Simulation summary

## tetragonal RuNiSi4 (ruthenium nickel silicide) (#123)
PBEsol results
remark: without LO-TO splitting
highest-frequency Γ mode without LO–TO splitting: 394 cm^-1

## rhombohedral ScGa3O6 (scandium gallium oxide) (#146)
PBE results
remark: without LO-TO splitting
highest-frequency Γ mode without LO–TO splitting: 638 cm^-1

## VSe2 (vanadium selenide), two-dimensional structure
PET-OMAD-S (machine-learned potential) results
remark: without LO-TO splitting
highest-frequency Γ mode without LO–TO splitting: 368 cm^-1

## ideal beta-cristobalite SiO2, (111) in-plane biaxial strain of +1%
non-SCC DFTB (tight binding) results
remark: without LO-TO splitting
highest-frequency Γ mode without LO–TO splitting: 1258 cm^-1
experimental value: unstrained SiO2 (rutile (stishovite), P42/mnm): highest zone-centre phonon 967 cm⁻¹ (Raman scattering)

## tetragonal BaLiAgGeSe4 (#82)
PBEsol results
remark: without LO-TO splitting
highest-frequency Γ mode without LO–TO splitting: 320 cm^-1

## rhombohedral Pb4HfO6 (lead hafnium oxide) (#167)
SevenNet-0 (machine-learned potential) results
remark: without LO-TO splitting
highest-frequency Γ mode without LO–TO splitting: 569 cm^-1

## tetragonal intermetallic Fe2Pt3Ni3 (#115)
PET-OMat-S (machine-learned potential) results
remark: without LO-TO splitting
highest-frequency Γ mode without LO–TO splitting: 246 cm^-1

## EuGe2-type CaSi2, (11-20) in-plane biaxial strain of -1.5%
LDA results
remark: without LO-TO splitting
highest-frequency Γ mode without LO–TO splitting: 454 cm^-1
experimental value: unstrained CaSi2 (layered Zintl phase, R-3m): highest zone-centre phonon 415 cm⁻¹ (powder, Raman spectroscopy)